## B2 AlIr
r2SCAN results
cell parameter a: 2.994 Å
crystal density: 13.56 g cm⁻³
mean distance to the closest neighbouring atom: 2.593 Å
shortest Al–neighbor distance in the first coordination shell: 2.593 Å
first-shell Al bond distance (max.): 2.593 Å
lab value: a = 2.983 Å (powder), density 13.709 g/cm³ (X-ray)

## V₂₃La₆C [Fm3̄m]
PBE results
cell parameter a: 12.72 Å

## VN [Fm3̄m], at 9 GPa
PBEsol results
cell parameter a: 4.039 Å
crystal density: 6.546 g cm⁻³
mean distance to the closest neighbouring atom: 2.020 Å
mean distance d_avg of the 6 nearest atoms from the V site: 2.020 Å
lab value: VN (cF8, Fm-3m) at ambient pressure: a = 4.14 Å; VN (cubic, Fm-3m) at ambient pressure: density 6.11 g/cm³

## Al₂CuAg [P6̄m2]
PBE results
cell parameter a: 2.889 Å
lattice parameter c: 8.509 Å
crystal density: 6.087 g cm⁻³
mean distance to the closest neighbouring atom: 2.646 Å

## InBiSb₂Te₆ [R3m], at 2 GPa
PBE+D3(BJ) results
cell parameter a: 4.250 Å
lattice parameter c: 58.12 Å
crystal density: 7.305 g cm⁻³
mean distance to the closest neighbouring atom: 2.998 Å
shortest Bi–neighbor distance in the first coordination shell: 3.033 Å
first-shell Bi bond distance (max.): 3.216 Å

## AlN [Fm-3m]
PBEsol results
cell parameter a: 4.045 Å
crystal density: 4.114 g cm⁻³
mean distance to the closest neighbouring atom: 2.022 Å
shortest N–neighbor distance in the first coordination shell: 2.022 Å
first-shell N bond distance (max.): 2.022 Å
lab value: a = 4.045 Å (powder); AlN (wurtzite, P63mc): density 3.2 g/cm³ (technical-grade ceramic, approximate guide value)

## ordered TiPtGe₀.₅Si₀.₅ [Pmn2₁], -0.5% uniaxial strain along [010]
r2SCAN results
cell parameter a: 3.842 Å
unit-cell parameter b: 6.367 Å
lattice parameter c: 7.436 Å
crystal density: 10.71 g cm⁻³
mean distance to the closest neighbouring atom: 2.493 Å
shortest Ti–neighbor distance in the first coordination shell: 2.644 Å

## Cd3ZnS4 [P-43m]
PBE results
cell parameter a: 5.809 Å
crystal density: 4.497 g cm⁻³
mean distance to the closest neighbouring atom: 2.450 Å